{"compound": "α-As2Te3", "space_group": "C2/m", "expt.": "band gap = 1.0 eV (298 K)", "method": "hybrid DFT (HSE06)", "calculated band gap [eV]": 0.78}
{"compound": "Hf2Fe3P", "space_group": "P63/mmc", "method": "DFT (r2SCAN)", "largest atomic moment [μB]": 2.10, "magnetisation [T]": 0.00, "size of the spin polarisation at Fermi level [%]": 0.0, "lead of parallel spins over the best other order [meV per magnetic atom]": 0.0}
{"compound": "Li3AuS2", "space_group": "Ibam", "expt.": "volume = 17.04 Å³/atom (153 K, diffraction)", "method": "DFT (r2SCAN)", "volume [Å³/atom]": 17.1}
{"compound": "Heusler LaAu2In", "space_group": "Fm-3m", "method": "DFT (r2SCAN)", "volume [Å³/atom]": 23.3}
{"compound": "CaSiF6", "space_group": "R-3m", "expt.": "CaSiF6 (phase not stated): density = 2.662 g/cm³ (290.7 K)", "method": "hybrid DFT (HSE06)", "calculated least direct gap [eV]": 9.85, "density [g/cm³]": 3.43}
{"compound": "ScHf2NbCu2", "space_group": "P4/mmm", "method": "DFT (r2SCAN)", "shear modulus [GPa]": 40, "Young's modulus [GPa]": 109}
{"compound": "LaTeF", "space_group": "Pnma", "method": "r²SCAN with spin-orbit coupling", "spin splitting at the valence edge in r2SCAN [meV]": 0.000, "Rashba coefficient of the valence edge in r2SCAN [eV Å]": 0.00, "spin splitting at the conduction edge in r2SCAN [meV]": 0.000, "Rashba coefficient of the conduction edge in r2SCAN [eV Å]": 0.00, "valley splitting of the valence edge in r2SCAN [meV]": 0.000}
{"compound": "RaSrI4", "space_group": "I4_1/amd", "method": "HSEsol", "net magnetic moment [μB/atom]": 0.00}
{"compound": "ordered AlSb0.5As0.5", "space_group": "P-4m2", "method": "HSEsol", "net magnetic moment [μB/atom]": 0.00}
{"compound": "C15 Laves phase BaPd2", "space_group": "Fd-3m", "method": "DFT (r2SCAN)", "volume [Å³/atom]": 21.4}
{"compound": "NaHfF5", "space_group": "Fmm2", "method": "hybrid DFT (HSE06)", "volume [Å³/atom]": 14.9}
{"compound": "Be2CoO3", "space_group": "Cmc2_1", "method": "r²SCAN+U", "density [g/cm³]": 4.20, "energy above competing phases [meV/atom]": 24}
{"compound": "NaMnCr3S6", "space_group": "C2", "method": "DFT (r2SCAN)", "density [g/cm³]": 3.59, "energy above competing phases [meV/atom]": 45, "cohesive energy [eV/atom]": 4.08}
{"compound": "WTc3N4Cl8", "space_group": "C2", "method": "DFT (r2SCAN)", "formation energy [eV/atom]": -0.59}
{"compound": "NaCuMnSe2", "space_group": "P2_1/m", "method": "DFT-PBE", "net magnetic moment [μB/atom]": 0.00}
{"compound": "full-Heusler ScPd2Pb", "method": "derived from r²SCAN and from the RPA on formation and cohesion (on PBE's orbitals)", "correction by the RPA to the formation energy [eV per atom]": -0.05}